Computed values

[MS1] InSnCrF6 [P3], sheet, 1 layer (remark: doubtful): electron affinity (EA) = 4.59 eV
[HSE06+D3] CuAsF5 [C2/c] (remark: not the ground state): volume = 14.0 Å^3/atom
[MACE-MPA-0 (machine-learned potential)] LaPd2Rh2Hg [Imm2]: volume = 18.9 Å^3/atom
[optB86b-vdW] RbHS [R3m], (11-20) surface plane, 10.3 Å film: electron affinity (EA) = 2.04 eV
[PBEsol] Ba2ScPd4Sb3 [P-4m2], neutral Pd vacancy (site 2 of 3), 30-atom cell, from the pure elements: E_form = 1.08 eV
[TASK] BaSiN2 [I-42d]: lowest photon energy hν with α ≥ 10 μm⁻¹ = 3.987 eV, optical reflectance for 589 nm light = 14.65 %, real part of the complex refractive index at 589 nm = 2.240, extinction coefficient at 589 nm = 0.000, real part of the complex refractive index at 193 nm = 2.492, extinction coefficient at 193 nm = 0.823
[HISS] Ni7W [P-6m2], Pd on the Ni site (site 3 of 3), 1 in 21: DOS within ~0.4 eV of E_F = 0.469 states/eV per atom
[r2SCAN] Al4Cu2Ag [I4mm], (100) surface plane, 6.9 Å film: theoretical bandgap energy = 0.00 eV
[r2SCAN] RbAgZnS2 [Cmme], neutral Zn vacancy, 40-atom cell: mean radial shift ⟨Δr⟩ of the defect's first neighbours (negative if inward) = 0.263 angstrom, maximum atomic displacement in the host lattice = 0.274 angstrom
[PBEsol+U] PrGeSi [Imma] (remark: doubtful: the cells may differ in a second way, such as a distortion that only some of them made, so their differences needn't come from the stated change): total magnetic moment per atom = 0.68 μ_B/atom
[r2SCAN] Zn5Cu4Ag [P4/mmm], (110) surface plane, 4.0 Å film: work function φ = 4.44 eV
[LAK] MoAl2O6 [P42/mnm], (100) surface plane, 9.0 Å film (remark: doubtful: it includes the strain energy of another functional's geometry): E_surf = 1.23 J m-2
[r2SCAN] GaIn3Te2S2 [Pm] (remark: doubtful: it includes the strain energy of another functional's geometry): enthalpy of formation = -0.50 eV/atom
[PET-OMAD-S (machine-learned potential)] CaMg5As4 [P-3m1]: K_0 = 52 GPa
[PET-OMAD-S (machine-learned potential)] Ti2InS [R3m] (remark: without LO-TO splitting): ω_max(Γ) = 416 cm-1
[HSE06] PdBaO3 [P63mc]: theoretical bandgap energy = 3.48 eV
[PET-OMat-S (machine-learned potential)] PdNaKS2 [Cmc21]: K_0 = 34 GPa
[r2SCAN] Ag2Se [Pnma]: enthalpy of formation = -0.12 eV/atom; vs expt.: Ag2Se (P212121): formation enthalpy = -43 kJ/mol, or -0.15 eV/atom (298 K, thermochemical tables)
[PBEsol] Pt2YB2C [I4/mmm], neutral C interstitial, 30-atom cell, from the pure elements: E_form = 3.05 eV
[r2SCAN] Cu2Sc2Sr3O5Se2 [I4/mmm], neutral vacancy on the Cu sublattice, 28-atom cell, from the pure elements: E_form = 0.17 eV
[PBEsol] Zn2BeMgO4 [I-42m] (remark: without LO-TO splitting): ω_max(Γ) = 658 cm-1
[PET-OMAD-S (machine-learned potential)] WPt8 [I4/mmm]: elastic stiffness constant C44 = 111.8 GPa, Poisson's ratio (Voigt–Reuss–Hill average) = 0.354, v_L (polycrystal) = 4.248 km/s, isotropic aggregate V_S = 2.020 km/s, Debye characteristic temperature from elastic data = 274.4 K
[v2-sregTM] InPtZr6 [Pm-3], W on the Zr site, 1 in 24: DOS within ~0.4 eV of E_F = 0.975 states/eV per atom
[HSE06] ZnCd2MgSe4 [P3m1], (11-20) surface plane, 8.4 Å film: E_surf = 0.29 J m-2